Q: What does GW (G0W0 from PBEsol) give for ordered Mg0.25Zn0.75O (No. 156) (+1.5% uniaxial strain along [0001])?
A: The calculated smallest direct gap is 2.482 eV.
Experiment gives Mg0.25Zn0.75O (alloy, P63mc) a band gap of 3.83 eV (film, optical absorption).

Task: estimate the PBE result for WTeO6 (No. 148) (remark: doubtful).
Answer: double refraction (n_e − n_o) 0.067

Q: What does PBE give for ScInO2Se (P2/m) (at 10 GPa)?
A: The atomic volume is 15.7 A^3/atom.

Q: What does revPBE+D3(BJ) give for a two-dimensional (2D) nanosheet of CuTe2Br (on the lattice of CuTe2Cl)?
A: The calculated smallest direct gap is 1.119 eV.

Q: What does PET-OMat-S (machine-learned potential) give for Zr2TaN3 (P-3m1)?
A: The B_0 is 266 GPa.

Q: What does PBEsol give for ordered Ba0.5Sr0.5HfO3 (No. 123) (+0.8% biaxial strain in the (110) plane)?
A: The energy relative to the unstrained structure is 1.736 meV per atom and the mean in-plane stress σ_∥ (positive = tensile) is 2.669 GPa.

Task: estimate the PBEsol result for B2Al4NAs5 (P3m1).
Answer: atomic volume 18.4 A^3/atom

Task: estimate the PET-OMat-S (machine-learned potential) result for W2CrO9 (Cmmm) (remark: without LO-TO splitting).
Answer: highest Γ-point phonon frequency 896 cm^-1

Task: estimate the r²SCAN result for the Ho-Pt-Bi compound HoPtBi (No. 216) (remark: doubtful: the average over energy may be far from the value at the Fermi level itself, and can even change the other way).
Answer: electronic DOS in a window of about ±0.4 eV centered on the Fermi energy 1.237 states/eV per atom

Q: What does PBEsol give for ordered Cd0.5Zn0.5S (No. 156) (-3% biaxial strain in the (11-20) plane)?
A: The energy relative to the unstrained structure is 13.05 meV per atom and the mean in-plane stress σ_∥ (positive = tensile) is -2.908 GPa.

Q: What does LDA give for ordered TaMoS2.5Te1.5 (No. 8)?
A: The calculated energy band gap is 0.00 eV.

Q: What does PET-OMat-S (machine-learned potential) give for CrPt2CoO4 (P-1)?
A: The arithmetic mean of the Voigt and Reuss shear moduli is 93.67 GPa, the E_Hill is 242.2 GPa, the polycrystalline Poisson's ratio ν (Hill average) is 0.293, the longitudinal sound velocity v_l (polycrystalline) is 5.501 km s⁻¹, the shear sound speed (polycrystalline) is 2.976 km s⁻¹ and the θ_D from elastic constants is 443.4 K.